AlBN2 in P3m1, -1.5% biaxial strain in the (0001) plane by DFT (LDA) -> calculated bandgap 3.89 eV
Mn3Ga in Pm by DFT-PBEsol -> calculated bandgap 0.00 eV [experimental value: Mn3Ga (tetragonal DO22, I4/mmm): band gap = 0 eV (a metal, no gap)]
ZrPbO3 in P4mm by HSE06@PBE -> calculated bandgap 3.21 eV
Zn2SSe in P3m1 by DFT-PBEsol -> calculated bandgap 1.32 eV
SnGe2O6 in C2 by HSE06@PBE -> calculated bandgap 4.46 eV
BiSb3SeTe5, 2D sheet by HSEsol -> calculated bandgap 1.07 eV
Ga2InAlS6 in R3, +3% uniaxial strain along [11-20] by DFT (LDA) -> calculated bandgap 0.85 eV
NiCoRu2Si8 in R3m, at 4 GPa by DFT-PBE -> calculated bandgap 0.00 eV
GeBiSbTe4, sheet, +1% biaxial strain in its plane by DFT-PBE -> calculated bandgap 0.37 eV
HgCdSe2 in R3m by PBE+D3(BJ) -> calculated bandgap 0.00 eV
SiC in P3m1 by HSE06@PBE -> calculated bandgap 2.66 eV [experimental value: SiC (4H, P63mc): band gap = 3.23 eV (300 K)]
WMoS2Se2 in Pm, +2% biaxial strain in the (001) plane, other dimensions held by GFN1-xTB (tight binding) -> calculated bandgap 0.70 eV [experimental value: WMoS2Se2 (alloy, P63/mmc): optical gap = 1.74 eV (nanostructure, UV-Vis absorbance)]
Ga2B3N4As in Imm2 by HSE03 -> calculated bandgap 1.21 eV
AlCo2Mo in P4/mmm, on the lattice of TiCo2Al by DFT-PBEsol -> calculated bandgap 0.00 eV
Bi2Cd2S4IBr in Cm, +1.2% biaxial strain in the (001) plane by optB88-vdW -> calculated bandgap 1.70 eV
ZnBaSeTe in R3m by HSE06@PBE -> calculated bandgap 1.73 eV